| crystal | space group | case | observed | theory | volume [Å³/atom] |
|---|---|---|---|---|---|
| Zr2Ti2VN5 | R-3m, #166 | (0001) biaxial strain, ε = -0.8% | - | GGA-PBE | 10.4 |
| NaLiNb2O6 | R3, #146 | -1.6% uniaxial deformation along [0001] | - | GGA-PBEsol | 11.3 |
| Si3CGe2 | P3m1, #156 | (0001) biaxial strain, ε = +0.75% | - | PET-OMat-S (machine-learned potential) | 17.9 |
| Ba2TiSnO6 | Pmm2, #25 | +1.6% uniaxial deformation along [001] | - | PET-OMAD-S (machine-learned potential) | 13.5 |
| cubic SrTiO3 | Pm-3m | +1% uniaxial strain along [110] | unstrained SrTiO3 (Pm-3m): volume 11.85 Å³/atom (diffraction) | GGA-PBEsol | 11.9 |
| W2TeMoO12 | Pmmm, #47 | pressure: 1.5 GPa | - | SevenNet-0 (machine-learned potential) | 14.1 |
| In3Ga2P4As | R3m | - | - | PET-MAD-S 1.6 (machine-learned potential) | 24.0 |
| GaAlSb2 | Pm | +1.6% uniaxial strain along [010] | - | CHGNet 0.3.0 (machine-learned potential) | 29.9 |
| MnPdNi6 | P4/mmm, #123 | - | - | GGA-PBE | 11.8 |
| yttrium orthoaluminate | R32, #155 | -1.2% uniaxial deformation along [1-100] | unstrained YAlO3 (P63/mmc): volume 12.34 Å³/atom (diffraction) | MACE-MPA-0 (machine-learned potential) | 11.7 |
| PtPdSi2 | P2_1/m, #11 | -1.5% uniaxial deformation along [100] | - | PET-OMat-S (machine-learned potential) | 15.1 |
| TaNbAsP | Imm2, #44 | (010) biaxial strain, ε = -2.4% | - | GGA-PBEsol | 15.9 |
| TaNbO5 | P2/m, #10 | - | - | r²SCAN | 12.3 |
| Zr3NbC4 | R-3m, #166 | - | - | SevenNet-0 (machine-learned potential) | 12.7 |
| In7GaAsSb7 | Cm, #8 | - | - | PET-OMat-S (machine-learned potential) | 34.7 |
| Y2GeSiO7 | Cm | - | - | MACE-MPA-0 (machine-learned potential) | 14.0 |